Benchmark for TlSb3S5 (P21/c)

Volume
- calculated, r2SCAN+rVV10: 25.78 Å³/atom
- expt.: 25.59 Å³/atom (diffraction)